DFT results

crystal & space group & experimental value & method & maximum magnetic moment on an individual atom [μ_B] & spontaneous magnetization [T] & modulus of the electron spin polarization P(E$_{F}$) [%] & energy advantage of parallel spin alignment over the best alternative arrangement [meV per magnetic atom] \\
\hline
LaGdCu$_{4}$ intermetallic & P6/mmm & - & r2SCAN & 7.11 & 0.00 & 0.0 & -7 \\
UPb3 & Pm-3m & ordered moment 1.7 μB (polycrystal, for U, 4.2 K, powder neutron diffraction) & r2SCAN & 2.77 & 0.00 & 0.0 & -428 \\
barium nickel copper nitride (Ba$_{2}$Ni$_{2}$CuN$_{2}$) & Cmce & - & r2SCAN & 0.40 & 0.00 & 0.0 & -4 \\
strontium iron phosphide (SrFe$_{2}$P$_{2}$) & I4/mmm & - & r2SCAN & 2.43 & 0.00 & 0.0 & -169 \\